Formula	Space group	System	Method	Remark	Result	measured
AgAl2S4	P-42m	+1% biaxial strain in the (001) plane	PET-OMat-S (machine-learned potential)	-	volume 22.8 Å³ per atom	-
orthorhombic tridymite (SiO2)	No. 20	uniaxial strain ∥ [100]: +1%	DFT (PBEsol)	-	lattice constant a 5.052 Å; lattice constant b 8.874 Å; lattice constant c 8.352 Å; density 2.132 g/cm³; mean distance to the nearest neighbour 1.615 Å; shortest distance from Si to its first shell of neighbours 1.610 Å	SiO2 (C2221): a = 5.034, b = 8.755, c = 8.212 Å (diffraction, on the paper's own axes); unstrained SiO2 (α-tridymite, C2221): density 2.26 g/cm³
intermetallic RhCu7	No. 187	at p = 10 GPa	DFT (r2SCAN)	-	volume 12.3 Å³ per atom	-
yttrium scandium telluride (YScTe)	No. 129	-	PET-MAD-S 1.6 (machine-learned potential)	-	formation energy -1.02 eV per atom	-
Sc2S2Se	No. 71	-	DFT (PBEsol)	-	formation energy -1.87 eV per atom	-
HfZr2TiO8	C222	-1.5% biaxial strain in the (010) plane	MACE-MPA-0 (machine-learned potential)	-	energy relative to the unstrained cell 4.679 meV/atom; mean in-plane stress, positive in tension -3.596 GPa	-
SiCoGe	No. 62	uniaxial strain ∥ [010]: +2%	N12	-	density of states within about 0.4 eV of the Fermi level 0.587 states/eV per atom; energy relative to the unstrained cell 2.282 meV/atom; uniaxial stress, positive in tension 2.725 GPa	-
magnesium scandium oxide (Mg2Sc6O)	No. 225	(110) biaxial strain, ε = -1.5%	DFT (r2SCAN)	-	calculated band gap 0.00 eV	-
NiCdC6N6	No. 225	-	hybrid DFT (HSE06)	-	volume 21.9 Å³ per atom	-
zirconium sulfide (Zr2S)	No. 194	at p = 7.5 GPa	hybrid DFT (HSE06)	-	density of states within about 0.2 eV of the Fermi level 0.294 states/eV per atom	-
L21 MnCo2Al	-	-	PET-OMat-S (machine-learned potential)	-	volume 11.5 Å³ per atom	-
lead cadmium tin sulfide (Pb2CdSn2S5)	No. 166	(0001) biaxial strain, ε = -0.5%	DFT (r2SCAN)	-	volume 24.4 Å³ per atom	-
intermetallic TaPt6Pb	No. 123	-	TM	-	volume 16.2 Å³ per atom	-
magnesium manganese oxide (Mg3MnO4)	No. 47	(010) biaxial strain, ε = -1.6%	DFT (LDA)	-	largest spin moment on one atom 4.058 μB; magnetocrystalline anisotropy (positive for an easy axis) -0.001 meV/atom; magnetocrystalline anisotropy per volume (positive for an easy axis) -0.012 MJ/m³; orbital moment of the most magnetic element 0.002 μB; energy relative to the unstrained cell 5.096 meV/atom; mean in-plane stress, positive in tension -5.707 GPa	-
lanthanum yttrium nickel silicide (LaYNi4Si4)	No. 65	-	mBEEF	-	density of states within about 0.2 eV of the Fermi level 0.654 states/eV per atom	-
zinc-blende AlP	F-43m	-	DFT (r2SCAN)	-	mean electronic relative permittivity 7.324; long-wavelength refractive index (mean over directions) 2.706; birefringence (extraordinary less ordinary index) 0.000	electronic permittivity 7.6 (zincblende, 300 K), refractive index 3.027
wolframite NiWO4	-	↑↑ spin arrangement	GW (G0W0 from r2SCAN)	-	calculated band gap 2.74 eV	NiWO4 (monoclinic wolframite, P2/c): band gap 3.0 eV (powder, 300 K, optical absorption)
Ru6Al5Si	Cmmm	-	PET-MAD-S 1.6 (machine-learned potential)	-	lowest optical phonon at the zone centre (negative if imaginary) 133.6 cm⁻¹	-
titanium ruthenium germanide (TiRu4Ge3)	No. 139	-	DFT (PBEsol)	-	formation energy -0.49 eV per atom	-
rhodium iron nickel oxide (RhFeNi2O6)	No. 146	R3 site ordering, fraction of unlike pairs = 75%	DFT (r2SCAN)	-	volume 9.7 Å³ per atom	-
Ga8P7Sb	I-42m	+1.6% biaxial strain in the (001) plane	TPSS	-	hole mass (harmonic mean over directions) 0.192 m_e	-
silver cadmium gallium telluride (AgCd2GaTe4)	No. 6	-	DFT (PBEsol)	-	formation energy -0.25 eV per atom	-
SrMgAuSi2	I-4m2	-	hybrid DFT (HSE06)	-	density of states within about 0.2 eV of the Fermi level 0.180 states/eV per atom	-
C16H28CuN2O2	No. 15	(100) biaxial strain, ε = -0.75%	HSE06+D3	-	longest distance from C to its first shell of neighbours 1.505 Å	-
palladium zinc phosphide (Pd8Zn2P)	No. 12	-	DFT (r2SCAN)	-	density 10.36 g/cm³; mean distance to the nearest neighbour 2.458 Å; lattice constant a 14.25 Å; lattice constant b 4.368 Å; lattice constant c 5.589 Å; β of the conventional cell 111.1 °	-
V12Sn2SiGe	Fm-3	-	DFT (r2SCAN)	-	volume 14.1 Å³ per atom	-
ordered In0.25Al0.75Sb0.25As0.75	No. 156	-	TASK	-	calculated smallest direct gap 1.452 eV	-
barium vanadium oxide (Ba2VO3)	No. 12	using the Sr2VO3 cell parameters	hybrid DFT (HSE06)	-	net magnetic moment 0.00 μB per atom	-
Al4N2PSb	No. 8	-	rev-vdW-DF2	-	formation energy -0.17 eV per atom	-
Cs3RbOI2	No. 71	-	DFT (r2SCAN)	doubtful	hole mass (harmonic mean over directions) 1.101 m_e	-
intermetallic Fe6PtPdAg2	No. 99	-	hybrid DFT (HSE06)	-	net magnetic moment 2.00 μB per atom	-
vanadium tin platinum telluride (VSn2PtTe8)	No. 164	-	hybrid DFT (HSE06)	-	largest spin moment on one atom 2.028 μB	-